{"formula": "cubic yttria", "xc": "GGA-PBE", "calculated smallest valence-to-conduction band gap at the same k-point [eV]": 4.167, "experiment": "band gap = 5.6 eV (cubic)"}
{"formula": "LaNaOS", "sg": "P4/nmm", "case": "on the lattice of LaAgOS", "xc": "GGA-PBEsol", "calculated smallest valence-to-conduction band gap at the same k-point [eV]": 3.157}
{"formula": "rhombohedral perovskite potassium niobate", "case": "-0.8% [112̄0] uniaxial strain", "xc": "HSE06@PBE", "calculated smallest valence-to-conduction band gap at the same k-point [eV]": 5.025}
{"formula": "ordered Mg₀.₅Zn₀.₅O", "sg": "C2/m, #12", "xc": "HSE", "calculated smallest valence-to-conduction band gap at the same k-point [eV]": 4.316, "experiment": "Mg0.5Zn0.5O (alloy, P63mc): band gap = 4.5 eV (film)"}
{"formula": "VInCd₂O₆", "sg": "C2/m, #12", "xc": "HSE", "calculated smallest valence-to-conduction band gap at the same k-point [eV]": 2.618}
{"formula": "barium hydride fluoride", "sg": "F4̄3m, #216", "case": "cell parameters taken from SrHF", "xc": "PBE0", "calculated smallest valence-to-conduction band gap at the same k-point [eV]": 5.716}
{"formula": "ordered Ge₀.₂₅Si₀.₇₅", "sg": "Fmm2, #42", "case": "-0.5% [001] uniaxial strain", "xc": "HSE", "calculated smallest valence-to-conduction band gap at the same k-point [eV]": 0.865}
{"formula": "In2CS", "sg": "P3m1", "xc": "HSE", "calculated smallest valence-to-conduction band gap at the same k-point [eV]": 0.260}
{"formula": "YGa₃In₂N₆", "sg": "P3m1, #156", "xc": "HSE06@PBE", "calculated smallest valence-to-conduction band gap at the same k-point [eV]": 1.583}
{"formula": "ordered Si₀.₅Ge₀.₅", "sg": "R3̄m, #166", "case": "ε_biax = +1% in the (0001) plane", "xc": "GW (G0W0@PBEsol)", "calculated smallest valence-to-conduction band gap at the same k-point [eV]": 1.154}
{"formula": "AlGaMgO₄", "sg": "Imma, #74", "case": "ε_biax = +3% in the (001) plane", "xc": "AM05", "calculated smallest valence-to-conduction band gap at the same k-point [eV]": 3.624}
{"formula": "ordered In₀.₇₅Sc₀.₂₅N", "sg": "P3m1, #156", "case": "cell parameters taken from In₃AlN₄", "xc": "GGA-PBEsol", "calculated smallest valence-to-conduction band gap at the same k-point [eV]": 0.684}
{"formula": "ordered Sn₀.₂₅Ge₀.₆₂₅Si₀.₁₂₅", "sg": "P3m1, #156", "case": "under +3.38% shear between [112̄0] and [11̄00]", "xc": "HSE", "remark": "doubtful: the k-points may have missed a band edge, or a crossing of bands", "calculated smallest valence-to-conduction band gap at the same k-point [eV]": 0.283}
{"formula": "sodium bromide", "sg": "Fm3̄m, #225", "case": "cell parameters taken from AgBr", "xc": "r²SCAN+D3(BJ)", "calculated smallest valence-to-conduction band gap at the same k-point [eV]": 5.359, "experiment": "unstrained NaBr (Fm-3m): band gap = 7.1 eV"}
{"formula": "AlIn₅P₆", "sg": "Cm, #8", "case": "-1.5% [001] uniaxial strain", "xc": "HSE06@PBE", "calculated smallest valence-to-conduction band gap at the same k-point [eV]": 1.625}
{"formula": "SnSiO4", "sg": "C2", "xc": "PBE0@PBE", "calculated smallest valence-to-conduction band gap at the same k-point [eV]": 5.441}
{"formula": "Sr2HfSnO6", "sg": "Fm-3m", "xc": "GW (G0W0@PBE)", "calculated smallest valence-to-conduction band gap at the same k-point [eV]": 5.671}
{"formula": "Sn3Ge3N8", "sg": "P-6", "case": "+2% uniaxial strain along [1-100]", "xc": "GGA-PBE", "calculated smallest valence-to-conduction band gap at the same k-point [eV]": 0.833}
{"formula": "cesium hexachlorotitanate", "sg": "Fm3̄m, #225", "xc": "GGA-PBEsol", "calculated smallest valence-to-conduction band gap at the same k-point [eV]": 2.256}
{"formula": "PbFCl-type SrFCl", "case": "ε_biax = +2.4% in the (001) plane", "xc": "GW (G0W0@PBE)", "calculated smallest valence-to-conduction band gap at the same k-point [eV]": 8.772}
{"formula": "Al₂SbBi", "sg": "P4̄m2, #115", "xc": "GGA-PBE", "calculated smallest valence-to-conduction band gap at the same k-point [eV]": 0.287}
{"formula": "chromium disilicide", "sg": "P6₄22, #181", "case": "-2.25% biaxial strain in (0001), no Poisson relaxation", "xc": "r²SCAN", "calculated smallest valence-to-conduction band gap at the same k-point [eV]": 0.895, "experiment": "unstrained CrSi2 (P6222): smallest direct gap = 0.67 eV (optical absorption)"}
{"formula": "1T-tin diselenide", "sg": "P3̄m1, #164", "xc": "HSE", "calculated smallest valence-to-conduction band gap at the same k-point [eV]": 1.500, "experiment": "smallest direct gap = 1.62 eV (optical measurement)"}
{"formula": "YInN2", "sg": "R-3m", "xc": "B3LYP", "calculated smallest valence-to-conduction band gap at the same k-point [eV]": 3.497}